DFT results

According to hybrid DFT (HSE06), a two-dimensional crystal of W2S3Se (in the Re2S3Se lattice) has a theoretical minimum direct energy gap of 2.329 eV.
At the DFT-PBEsol level, a two-dimensional crystal of GeSc2Te4 (uniaxially strained by +1.6% along a shortest lattice vector) shows a mean distance to the closest neighbouring atom of 2.861 Å, a distance between the outermost atomic planes of 10.22 Å, a minimum first-shell distance around Te of 2.810 Å, a longest Te bond length in the first coordination shell of 3.047 Å and a transverse in-plane strain ε_trans of -0.350 %.
According to DFT-PBEsol, CuCoAl [Pmmm, no. 47] (remark: without LO-TO splitting) has a highest optical phonon frequency at Γ of 429 1/cm.
According to rSCAN, CsPbBr2Cl [P4/mmm, no. 123] ((100) in-plane biaxial strain of -0.8%) has a theoretical Eg of 1.9 eV. When unstrained CsPbBr2Cl (alloy, Pnma) is measured, the band gap is 2.59 eV.
According to DFT-PBE, a two-dimensional crystal of CdI2 has an ionization energy of 6.4 eV.
According to hybrid DFT (HSE06), ZrTi3O8 [P-4m2, no. 115] (-3.6% (110) biaxial strain, out-of-plane dimension fixed) has a theoretical minimum direct energy gap of 3.790 eV.
At the TPSS level, HfVO4 [P21, no. 4] (FM) shows a net magnetic moment μ of 0.2 μB/atom.
According to DFT-PBE, TaNiAl2 [I4/mmm, no. 139] has a D(E) averaged from about 0.2 eV below to about 0.2 eV above EF of 0.718 states/eV per atom, an average Fermi velocity of 3.219 10⁵ m/s, an elastic stiffness coefficient c11 of 196.8 GPa, an elastic stiffness coefficient c12 of 88.07 GPa, an elastic stiffness coefficient c13 of 117.2 GPa and an elastic stiffness coefficient c33 of 214.8 GPa.
According to DFT (r2SCAN), AlB3Sb4 [P-43m] has a unit-cell edge length a of 5.516 Å, a calculated density of 5.407 g/cc, a mean distance to the closest neighbouring atom of 2.368 Å, a minimum first-shell distance around B of 2.345 Å and a longest B bond length in the first coordination shell of 2.345 Å.
According to DFT-PBEsol, InBPSb [Pmm2, no. 25] has a lowest Γ-point phonon frequency excluding acoustic modes (imaginary reported as negative) of 55.28 1/cm.
At the DFT (r2SCAN) level, TaNb3VN5 [R3m, no. 160] shows a unit-cell edge length a of 3.084 Å, a c-axis length of 37.67 Å, a calculated density of 9.323 g/cc, a mean distance to the closest neighbouring atom of 2.156 Å, a minimum first-shell distance around N of 2.062 Å and a longest N bond length in the first coordination shell of 2.238 Å.
According to GW (G₀W₀@PBEsol), 4H-SiC ((0001) in-plane biaxial strain of -4.5%) has a theoretical Eg of 2.7 eV. When unstrained SiC (4H, P63mc) is measured, the band gap is 3.2 eV (298 K).
According to DFT-PBEsol, AlBP2 [R3m] has a calculated density of 2.615 g/cc, a mean distance to the closest neighbouring atom of 2.076 Å, a unit-cell edge length a of 3.505 Å, a c-axis length of 17.86 Å and an average first-shell bond length around the P site of 2.134 Å.
At the PW91 level, ZnB4Sn [Pmmm, no. 47] (P = 8 GPa) shows a D(E) averaged from about 0.2 eV below to about 0.2 eV above EF of 0.173 states/eV per atom.
At the PBEsol+U level, Li2FeP2S6 [P312, no. 149] ((0001) in-plane biaxial strain of +1.5%) shows a highest spin magnetic moment among all atomic sites of 3.683 μB.
According to DFT (r2SCAN), a two-dimensional crystal of HfSnS2Se2 has a unit-cell edge length a of 3.721 Å, a lattice parameter b of 6.538 Å, a mean distance to the closest neighbouring atom of 2.579 Å, a distance between the outermost atomic planes of 3.028 Å, a minimum first-shell distance around S of 2.509 Å and a longest S bond length in the first coordination shell of 2.736 Å.
At the DFT-PBEsol level, FeCoB2 [P21/m, no. 11] ((100) in-plane biaxial strain of -2%) shows a V/N of 7 Å3/atom.
According to DFT-PBEsol, SnSi7 [P3m1, no. 156] ((0001) in-plane biaxial strain of +1%) has a V/N of 22 Å3/atom.
At the DFT-PBEsol level, Cd3MnO4 [Pm-3m, no. 221] (-1.5% uniaxial strain parallel to [001]) shows a V/N of 12 Å3/atom.
At the LAK level, Ta2NbW2C5 [R-3m, no. 166] shows a D(E) averaged from about 0.2 eV below to about 0.2 eV above EF of 0.299 states/eV per atom.
At the DFT-PBE level, LiBiO3 [R-3c, no. 167] ((0001) in-plane biaxial strain of -2%) shows a lattice strain perpendicular to the (0001) planes of 1.823 %.
At the PET-OMat-S+D3(BJ) (machine-learned potential) level, AlN [Fm-3m] shows a bulk modulus K of 234 GPa. In the lab, it shows a bulk modulus of 221 GPa (rock-salt, high-pressure phase, zero-pressure value, energy-dispersive XRD).
According to DFT (r2SCAN), ScCuTi2O6 [I-42m] (remark: doubtful) has a directionally averaged hole effective mass (harmonic mean) of 4.575 m0.
According to hybrid DFT (HSE06), CdZnO2 [P3m1, no. 156] has a theoretical minimum direct energy gap of 1.435 eV.